First-principles data

Task: estimate the GGA-PBEsol result for CO2 in P6_222.
Answer: volume 8 Å^3/atom
When CO2 (Pa-3) is measured, the volume is 14.82 Å³/atom (150 K, diffraction).

Q: What does CHGNet 0.3.0 (machine-learned potential) give for ordered Ga0.5Al1.5O3 in R-3 (uniaxial strain ε = -1.5% along [0001])?
A: The volume is 10 Å^3/atom.

Task: estimate the SevenNet-l3i5 (machine-learned potential) result for ZnScGaO4 in R3m.
Answer: volume 12 Å^3/atom

Q: What does GGA-PBE give for KLiNb2O6 in R3m (-1.6% biaxial strain in the (0001) plane)?
A: The volume is 17 Å^3/atom.

Task: estimate the SevenNet-l3i5 (machine-learned potential) result for ordered Hf0.2Ti0.8N in R-3m (uniaxial strain ε = -1.5% along [11-20]).
Answer: volume 10 Å^3/atom

Q: What does MACE-MPA-0 (machine-learned potential) give for the barium aluminum zirconium oxide BaAl2ZrO6 in P2_1/m?
A: The volume is 15 Å^3/atom.

Task: estimate the r²SCAN result for the potassium zinc phosphide K4ZnP2 in C222_1.
Answer: volume 31 Å^3/atom
Experiment gives K4ZnP2 (R-3m) a volume of 34.53 Å³/atom (diffraction).

Task: estimate the RPBE result for the manganese iron boride MnFeB2 in Pmc2_1.
Answer: volume 8 Å^3/atom

Q: What does GGA-PBEsol give for Pt in Fm-3m?
A: The volume is 15 Å^3/atom.
In the lab, Pt (Fm-3m) shows a volume of 15.08 Å³/atom (diffraction).

Task: estimate the GGA-PBEsol result for ZrNi6Si6 in P6/mmm.
Answer: volume 12 Å^3/atom

Task: estimate the optB88-vdW result for Zn3TlPAs2 in P-6m2 (-1% biaxial strain in the (0001) plane).
Answer: volume 23 Å^3/atom

Q: What does GGA-PBEsol give for the palladium telluride PdTe2 in P-3m1 (-1% (0001) biaxial strain)?
A: The volume is 24 Å^3/atom.
When unstrained PdTe2 (P-3m1) is measured, the volume is 23.90 Å³/atom (113 K, diffraction).

Task: estimate the PBE+D4 result for GaBP2 in R3m (-1% biaxial strain in the (0001) plane).
Answer: volume 15 Å^3/atom

Q: What does PET-OMAD-S (machine-learned potential) give for intermetallic Pt3Cd3Zn2 in Pmm2?
A: The volume is 16 Å^3/atom.

Q: What does GGA-PBEsol give for Sb2RuFeO6 in R3?
A: The volume is 12 Å^3/atom.

Task: estimate the DFT-LDA result for Fe in I4/mmm (uniaxial strain ε = -0.8% along [100]).
Answer: volume 10 Å^3/atom
When unstrained Fe (Im-3m) is measured, the volume is 11.64 Å³/atom (10 K, diffraction).

Task: estimate the rev-vdW-DF2 result for PdSe2O5 in C2/c.
Answer: volume 14 Å^3/atom
Experiment gives it a volume of 14.49 Å³/atom (193 K, diffraction).

Q: What does PBE+U give for NbNi2AsO7 in Cm?
A: The volume is 13 Å^3/atom.

Q: What does GGA-PBEsol give for MgZnGeO4 in Imma (-2% uniaxial strain along [100])?
A: The volume is 10 Å^3/atom.

Task: estimate the GFN1-xTB (tight binding) result for ordered Ge0.4Si0.6 in R-3m.
Answer: volume 23 Å^3/atom

Q: What does MACE-MPA-0 (machine-learned potential) give for the iridium cobalt nickel silicide IrCoNi6Si8 in Pm?
A: The volume is 12 Å^3/atom.

Task: estimate the GGA-PBE result for PtNi3Sn2Si2 in Pm.
Answer: volume 15 Å^3/atom

Q: What does GGA-PBEsol give for the lead niobium oxide Pb3Nb2O8 in C2?
A: The volume is 16 Å^3/atom.

Task: estimate the DFT-LDA result for the cesium scandium gold telluride CsSc3Au2Te6 in C2/m (uniaxial strain ε = -1.5% along [010]).
Answer: volume 29 Å^3/atom